DFT results

DFT-LDA gives hexagonal CaAuP [P6_3/mmc] an E_form of -0.97 eV/atom.
DFT (PBEsol) gives LaPt4Al3 [R-3m] (+2.25% biaxial strain in the (11-20) plane) (remark: without LO-TO splitting) a top zone-centre optical mode of 335 cm⁻¹.
RPA@r²SCAN predicts that tetragonal AgMg2GaO4 [I-42m] has an E_form of -2.14 eV/atom.
r²SCAN+rVV10 predicts that CdI2-type hafnium diselenide has a mean atomic volume of 25.2 Å^3/atom.
PET-OMat-S (machine-learned potential) gives tetragonal Ta2Pt3 [I4/mmm] a mean atomic volume of 16.3 Å^3/atom.
rev-vdW-DF2 predicts that rhombohedral Ba4SrTe5 [R-3m] (+3.6% uniaxial strain along [0001], other dimensions held) has a theoretical E_gap of 1.50 eV.
DFT (PBEsol) predicts that Y2AlInO6 [Cm] has a mean atomic volume of 12.7 Å^3/atom.
HSE06 hybrid DFT gives BaBi2O6 [P-31m] (on the lattice of SrBi2O6) a theoretical minimum vertical band gap of 2.960 eV. Experimentally, unstrained BaBi2O6 (P-31m) has an optical gap of 1.93 eV (diffuse reflectance).
HSE06 hybrid DFT predicts that orthorhombic CaZnSi [Cmcm] has a theoretical E_gap of 0.00 eV.
HISS gives tetragonal Ta5Ni2 [I4/mmm] (on the lattice of Ta5Pd2) a DOS within ~0.2 eV of E_F of 0.773 states/eV per atom.
r2SCAN meta-GGA gives BaSiO3 [R-3m] (-1.2% biaxial strain in the (11-20) plane) a low-frequency dielectric constant of 18.8. As measured, unstrained BaSiO3 (P212121) has a static permittivity of 11.1 (polycrystal, 92.4% dense, Hakki-Coleman resonator).
vdW-DF2 gives tetragonal La3AuZn2 [P4/mmm] a mean atomic volume of 29.3 Å^3/atom.
HSE06 hybrid DFT predicts that LaGaSeS [Pm] (remark: without LO-TO splitting) has a top zone-centre optical mode of 232 cm⁻¹.
optPBE-vdW gives full-Heusler LuPd2Sn (+2.25% shear strain between [001] and [110]) (remark: without LO-TO splitting) a top zone-centre optical mode of 136 cm⁻¹.
TASK predicts that rhombohedral RbScSe2 [R-3m] has a directional harmonic mean hole mass ⟨1/m_h*⟩⁻¹ of 0.482 m0.
r²SCAN0 predicts that orthorhombic BaSr3S4 [Cmmm] has a theoretical E_gap of 4.25 eV.
DD-RSH-CAM+SOC gives CsAuSe3 [C2/c] a theoretical E_gap of 2.27 eV.
DFT (PBEsol) gives KLiSnS2 [C2/m] a compression modulus of 17 GPa.
rVV10 gives triclinic CaVBr5Cl [P1] (remark: without LO-TO splitting) a top zone-centre optical mode of 278 cm⁻¹.
r2SCAN meta-GGA predicts that cubic Ag3Al [Pm-3m] (on the lattice of Ag3In) has a DOS within ~0.2 eV of E_F of 0.306 states/eV per atom, an average electron speed at the Fermi level of 11.88 10⁵ m/s, an intraband plasma frequency ω_p (isotropic average) of 8.235 eV and an orientationally averaged ρλ figure of merit of 9.239 10⁻¹⁶ Ω m².
r²SCAN+D3(BJ)-ATM predicts that anatase (titanium dioxide) has a mean atomic volume of 11.3 Å^3/atom. Experiment gives it a volume of 11.36 Å³/atom (diffraction).
DFT (PBEsol) gives rhombohedral V6Nb [R-3] (remark: without LO-TO splitting) a top zone-centre optical mode of 255 cm⁻¹.
PET-OMAD-S (machine-learned potential) gives Sc3In2N5 [I4/mmm] a G_Hill of 119.8 GPa, a Young's modulus (Voigt–Reuss–Hill average) of 296.1 GPa, an elastic stiffness constant C11 of 376.2 GPa, an elastic stiffness constant C12 of 75.65 GPa, an elastic stiffness constant C13 of 118.4 GPa and an elastic stiffness constant C33 of 303.7 GPa.
r2SCAN meta-GGA predicts that Rh2Cu3 [R-3m] has a volumetric mass density of 9.823 g/cm³, a mean nearest-neighbor separation of 2.444 Å, a unit-cell parameter a of 4.720 Å, a c of 10.42 Å and a ⟨d⟩ from the Rh site to its 13 NNs of 2.696 Å.
r2SCAN meta-GGA predicts that rhombohedral CsRbK2BeAs2 [R3m] has a directional harmonic mean hole mass ⟨1/m_h*⟩⁻¹ of 1.613 m0, a highest zone-center phonon frequency of the computed cell of 789.6 cm⁻¹ and an E_mix (ref. Cs2K2BeAs2 and Rb2K2BeAs2, both R-3m) of 4.114 meV atom⁻¹.
DFT (PBEsol) gives monoclinic ZrSiC2 [Cm] a lowest optical-branch frequency at the BZ center (negative for an imaginary mode) of 122.4 cm⁻¹.
r²SCAN-L predicts that tetragonal Hf3Se2 [I4/mmm] (+1% uniaxial strain along [110]) has a DOS within ~0.2 eV of E_F of 0.313 states/eV per atom.
HSE06 hybrid DFT gives HgCd3Se3Te [P3m1] a lowest optical-branch frequency at the BZ center (negative for an imaginary mode) of 22.18 cm⁻¹.
GFN1-xTB (tight binding) predicts that trigonal SnSi7 [P3m1] (-0.8% uniaxial strain along [1-100]) has a DOS within ~0.2 eV of E_F of 0.107 states/eV per atom, an elastic strain energy of 0.509 meV atom⁻¹ and a σ (uniaxial, tension positive) of -0.776 GPa.
rev-vdW-DF2 predicts that trigonal HfTiS4 [P-3m1] (+3.6% biaxial strain in the (0001) plane, other dimensions held) has an elastic strain energy of 25.95 meV atom⁻¹ and a mean in-plane normal stress in the tension-positive convention of 5.251 GPa.
rVV10 gives rhombohedral Hf3S5Te [R3] an elastic stiffness constant C33 of 34.56 GPa, an elastic stiffness constant C44 of 8.42 GPa, a highest zone-center phonon frequency of the computed cell of 303.3 cm⁻¹ and a polycrystalline Poisson's ratio ν (Hill average) of 0.234.
MACE-MPA-0 (machine-learned potential) predicts that tetragonal TaVCu6Zn4 [I4/mmm] (at 5 GPa) (remark: without LO-TO splitting) has a top zone-centre optical mode of 226 cm⁻¹.